Simulation summary

crystal  space group  system  functional  remark  result  experimental value
Li13Cr5O18  Cm, monoclinic  -  r2SCAN+U+rVV10  the magnetic order is undecided  magnetic moment 0.19 μ_B/atom  -
KFe2TaSe4  Cm, monoclinic  -  r2SCAN+rVV10  -  magnetic moment 0.00 μ_B/atom  -
RbPt2Se3  R-3m, rhombohedral  -  HSE06 hybrid DFT  -  theoretical band gap 1.68 eV  -
Na3LuSnO5  C2/m, monoclinic  start: r²SCAN  G₀W₀@r2SCAN  -  smallest direct energy gap from single-shot GW with r²SCAN orbitals and eigenvalues 5.41 eV; minimum direct gap minus fundamental gap from G0W0 on top of r2SCAN 0.11 eV  -
inverse spinel Li2CoCl4  -  -  r2SCAN+rVV10  -  formation energy per atom -1.66 eV/atom  -
ZnCrVO5  C2/c, monoclinic  -  r2SCAN+U  -  theoretical band gap 1.53 eV  -
BaMn2N2  I4/mmm, tetragonal  transition: Néel  PBE+U linear response, Monte Carlo  -  T_N (linear response) 899 K  -
Ag3Au3Sb2S6  P1  gap: HSE06, wavelength: 589, thickness: 500  r2SCAN+rVV10 with independent particles and HSE06's gap  -  IPA optical dielectric constant 9.23  -
sodium manganese(III) oxide  C2/c, monoclinic  -  r2SCANh  -  theoretical Eg^dir 2.37 eV; volumetric mass density 4.37 g/cm3  NaMnO2 (β, Pmmn): density 4.2 g/cm³
Pt3Bi  Pm-3m, cubic  -  DFT (PBE)  -  volume 18.2 Å^3/atom  -
K2HgI4  P21, monoclinic  -  HSE06 hybrid DFT  -  theoretical Eg^dir 3.02 eV  -
copper monoxide  P42/mmc, tetragonal  -  r2SCAN meta-GGA  -  site magnetic moment (max.) 0.58 Bohr magnetons; saturation magnetic polarisation Js 0.00 T; min(E_non-FM) − EFM -39 meV per magnetic atom  CuO (C2/c): ordered moment 0.68 μB (for Cu, roughly, at a low temperature)
Ba3Ru4As4  I-43m, cubic  -  DFT (PBE)  -  volumetric mass density 7.59 g/cm3; cohesive energy (E_coh) 4.60 eV/atom; N(EF) 0.71 per eV per atom  -
MnSnF4  Fdd2, orthorhombic  -  r2SCAN+U+rVV10  -  site magnetic moment (max.) 4.16 Bohr magnetons; saturation magnetic polarisation Js 0.00 T; min(E_non-FM) − EFM -6 meV per magnetic atom  -
K2MnCrF6  I4/mmm  -  HSE06 hybrid DFT  -  theoretical Eg^dir 2.57 eV  -
MnFeOF3  P-1, triclinic  -  r2SCAN+U  -  magnetic moment 0.00 μ_B/atom  -
Na2PdTe  P-3m1, trigonal  -  G₀W₀@r2SCAN (with r2SCAN's spin-orbit coupling added)  -  theoretical minimum direct band gap (G0W0+SOC) 1.22 eV; theoretical energy difference between the lowest direct and fundamental quasiparticle gaps (G₀W₀ including spin–orbit coupling) 0.42 eV  -
scandium oxide hydroxide  Pmn21, orthorhombic  -  r2SCAN0  -  theoretical band gap 7.48 eV  -
CsGdS2  R-3m  -  DFT (PBE)  -  magnetic moment 0.00 μ_B/atom  -
Ta3O4  P-1, triclinic  -  r2SCAN meta-GGA  -  volume 12.9 Å^3/atom  -
Ca2WPN5  P4/nmm, tetragonal  -  r2SCAN meta-GGA  -  volumetric mass density 5.34 g/cm3; cohesive energy (E_coh) 5.38 eV/atom  -
Cs2PbVCl6  Fm-3m, cubic  -  DFT (PBE)  -  formation energy per atom -1.55 eV/atom  -
NiInF6  C2, monoclinic  element: Li  r2SCAN+U  -  avg. E_bind of interstitial Li 6.38 eV/atom; average Li intercalation voltage 6.38 V; ΔV/V0 on Li insertion 6.1 %; energy above the convex hull of competing phases when fully loaded with lithium -6 meV/atom; average Li insertion potential 6.38 V  -
MgZr(PO4)2·4H2O  P-1, triclinic  -  DD-r2SCANH with spin-orbit coupling  -  excess of the smallest direct bandgap over the fundamental bandgap at the DD-r2SCANH level 0.01 eV  -